Formula  Space group  Theory  Remark  Result  measured
tetragonal BaMoN4Sr4  P4/nbm  r²SCAN  the magnetic order is undecided  largest local moment 0.07 μB; saturation magnetization 0.06 T; magnitude of the spin polarisation P at the Fermi energy 35 %  -
orthorhombic GaMnS4Sc  Pnma  r²SCAN  -  largest local moment 4.36 μB; saturation magnetization 0.00 T; energy of the lowest non-ferromagnetic order relative to the ferromagnetic state -37 meV per magnetic atom  -
cubic Cd2Ni3O8Te  P4332  r2SCAN+U  -  largest local moment 1.68 μB; saturation magnetization 0.00 T; energy of the lowest non-ferromagnetic order relative to the ferromagnetic state -1 meV per magnetic atom  -
tetragonal Co7Fe8Ni  P4/mmm  r²SCAN  -  largest local moment 3.10 μB; saturation magnetization 2.39 T; magnitude of the spin polarisation P at the Fermi energy 52 %; energy of the lowest non-ferromagnetic order relative to the ferromagnetic state 9 meV per magnetic atom  -
Mg3Sc4O8  R-3m  r²SCAN  the magnetic order is undecided  largest local moment 0.25 μB; saturation magnetization 0.00 T; magnitude of the spin polarisation P at the Fermi energy 0.00 %; energy of the lowest non-ferromagnetic order relative to the ferromagnetic state -2 meV per magnetic atom  -
trigonal BaCuO2  P3121  r2SCAN+U  the magnetic order is undecided  largest local moment 0.60 μB; saturation magnetization 0.18 T; energy of the lowest non-ferromagnetic order relative to the ferromagnetic state 0.0 meV per magnetic atom  -
ScCo2In  Fm-3m  r²SCAN  -  largest local moment 1.44 μB; saturation magnetization 0.00 T; magnitude of the spin polarisation P at the Fermi energy 0.00 %; energy of the lowest non-ferromagnetic order relative to the ferromagnetic state -138 meV per magnetic atom  -
KRuO3  Pm-3m  r2SCAN+U  -  largest local moment 1.36 μB; saturation magnetization 0.00 T; energy of the lowest non-ferromagnetic order relative to the ferromagnetic state -202 meV per magnetic atom  -
orthorhombic O3TiY  Pca21  r2SCAN+U  -  largest local moment 0.24 μB; saturation magnetization 0.00 T  O3TiY (Pnma): ordered moment 0.753 μB (for Ti, 2 K, neutron powder diffraction), saturation moment per atom 0.166 μB (single crystal)
cubic NiS  Pm-3m  r²SCAN  the magnetic order is undecided  largest local moment 0.25 μB; saturation magnetization 0.09 T; magnitude of the spin polarisation P at the Fermi energy 46 %; energy of the lowest non-ferromagnetic order relative to the ferromagnetic state 2 meV per magnetic atom  NiS (nickel arsenide structure, P63/mmc): ordered moment 1.7 μB (for Ni, low-temperature antiferromagnetic phase)
orthorhombic Co2I6MgTi9  Pmm2  r²SCAN  the magnetic order is undecided  largest local moment 1.64 μB; saturation magnetization 0.06 T; magnitude of the spin polarisation P at the Fermi energy 2 %; energy of the lowest non-ferromagnetic order relative to the ferromagnetic state 0.0 meV per magnetic atom  -
tetragonal GeMn2  P4/nmm  r²SCAN  -  largest local moment 3.78 μB; saturation magnetization 0.00 T; magnitude of the spin polarisation P at the Fermi energy 0.00 %; energy of the lowest non-ferromagnetic order relative to the ferromagnetic state -29 meV per magnetic atom  -
NiAs-type MnO  -  r2SCAN+U  -  largest local moment 4.23 μB; saturation magnetization 0.00 T; energy of the lowest non-ferromagnetic order relative to the ferromagnetic state -130 meV per magnetic atom  MnO (rhombohedrally distorted rocksalt, antiferromagnetic, Fm-3m): ordered moment 4.55 μB (for Mn, 7.7 K, neutron powder diffraction)
rhombohedral GdN2Y  R-3m  r²SCAN  the magnetic order is undecided  largest local moment 6.92 μB; saturation magnetization 1.36 T; energy of the lowest non-ferromagnetic order relative to the ferromagnetic state 0.0 meV per magnetic atom  -
orthorhombic Br2MnPbS  Pnma  r2SCAN+U+rVV10  -  largest local moment 4.42 μB; saturation magnetization 0.00 T; energy of the lowest non-ferromagnetic order relative to the ferromagnetic state -30 meV per magnetic atom  -
tetragonal Co3Fe  P4/mmm  r²SCAN  -  largest local moment 2.99 μB; saturation magnetization 2.23 T; magnitude of the spin polarisation P at the Fermi energy 69 %; energy of the lowest non-ferromagnetic order relative to the ferromagnetic state 150 meV per magnetic atom  -
NaLiMnBi3  P4/nmm  r2SCAN+rVV10  -  largest local moment 4.23 μB; saturation magnetization 0.00 T; magnitude of the spin polarisation P at the Fermi energy 0.00 %; energy of the lowest non-ferromagnetic order relative to the ferromagnetic state -111 meV per magnetic atom  -
FePd3  R-3m  r²SCAN  -  largest local moment 3.57 μB; saturation magnetization 0.89 T; magnitude of the spin polarisation P at the Fermi energy 53 %; energy of the lowest non-ferromagnetic order relative to the ferromagnetic state 47 meV per magnetic atom  FePd3 (AuCu3 type, Pm-3m): ordered moment 2.73 μB (for Fe, literature value, atomic order possibly incomplete); FePd3 (Cu3Au type, Pm-3m): saturation moment per atom 1.06 μB (300 K)
rhombohedral CoCu8O24Ta6Zn  R3  r²SCAN  -  largest local moment 2.60 μB; saturation magnetization 0.00 T; energy of the lowest non-ferromagnetic order relative to the ferromagnetic state -1 meV per magnetic atom  -
orthorhombic Gd2O2Sb  Cmce  r²SCAN  -  largest local moment 6.84 μB; saturation magnetization 0.00 T; energy of the lowest non-ferromagnetic order relative to the ferromagnetic state -7 meV per magnetic atom  -
rhombohedral Co3Ni2  R-3m  r²SCAN  -  largest local moment 1.97 μB; saturation magnetization 1.52 T; magnitude of the spin polarisation P at the Fermi energy 70 %; energy of the lowest non-ferromagnetic order relative to the ferromagnetic state 18 meV per magnetic atom  Ni0.4Co0.6 (alloy, fcc, Fm-3m): saturation magnetisation 1.4 T
orthorhombic FeO8V3  Amm2  r2SCAN+U  -  largest local moment 3.92 μB; saturation magnetization 0.00 T; energy of the lowest non-ferromagnetic order relative to the ferromagnetic state -31 meV per magnetic atom  -
monoclinic B8Cr3V  Cm  r²SCAN  -  largest local moment 0.90 μB; saturation magnetization 0.00 T; magnitude of the spin polarisation P at the Fermi energy 0.00 %  -
orthorhombic AuCs6ORb3  Ama2  r²SCAN  -  largest local moment 0.04 μB; saturation magnetization 0.01 T; magnitude of the spin polarisation P at the Fermi energy 1 %  -
tetragonal CoTe8Zn7  P-4m2  r2SCAN+rVV10  -  largest local moment 2.25 μB; saturation magnetization 0.00 T; energy of the lowest non-ferromagnetic order relative to the ferromagnetic state -137 meV per magnetic atom  -
tetragonal B2BeCo2  P4/mbm  r²SCAN  the magnetic order is undecided  largest local moment 0.87 μB; saturation magnetization 0.55 T; magnitude of the spin polarisation P at the Fermi energy 34 %; energy of the lowest non-ferromagnetic order relative to the ferromagnetic state 5 meV per magnetic atom  -
rhombohedral Fe12GaSi3  R-3m  r²SCAN  -  largest local moment 2.66 μB; saturation magnetization 1.75 T; magnitude of the spin polarisation P at the Fermi energy 45 %; energy of the lowest non-ferromagnetic order relative to the ferromagnetic state 60 meV per magnetic atom  -
trigonal Al2Fe2SiTe2  P-3m1  r²SCAN  -  largest local moment 2.11 μB; saturation magnetization 0.00 T; magnitude of the spin polarisation P at the Fermi energy 0.00 %; energy of the lowest non-ferromagnetic order relative to the ferromagnetic state -70 meV per magnetic atom  -
orthorhombic CrNi6O8  Immm  r2SCAN+U+rVV10  -  largest local moment 2.52 μB; saturation magnetization 0.33 T; magnitude of the spin polarisation P at the Fermi energy 100 %; energy of the lowest non-ferromagnetic order relative to the ferromagnetic state -74 meV per magnetic atom  -
scheelite-type CrO4Y  -  LAK  the magnetic order is undecided  largest local moment 0.81 μB; saturation magnetization 0.00 T; energy of the lowest non-ferromagnetic order relative to the ferromagnetic state -1 meV per magnetic atom  -
tetragonal Au4Gd2O9  P42/mnm  r²SCAN  the magnetic order is undecided  largest local moment 6.87 μB; saturation magnetization 0.00 T; energy of the lowest non-ferromagnetic order relative to the ferromagnetic state -1 meV per magnetic atom  -
hexagonal GeMnSr8  P63/mmc  r²SCAN  -  largest local moment 3.94 μB; saturation magnetization 0.00 T; magnitude of the spin polarisation P at the Fermi energy 0.00 %; energy of the lowest non-ferromagnetic order relative to the ferromagnetic state -80 meV per magnetic atom  -